Benchmark for β-Sr2CrO4

Volume: lab: 14.80 Å³/atom (diffraction) | calculated: r²SCAN+U 14.71 Å³/atom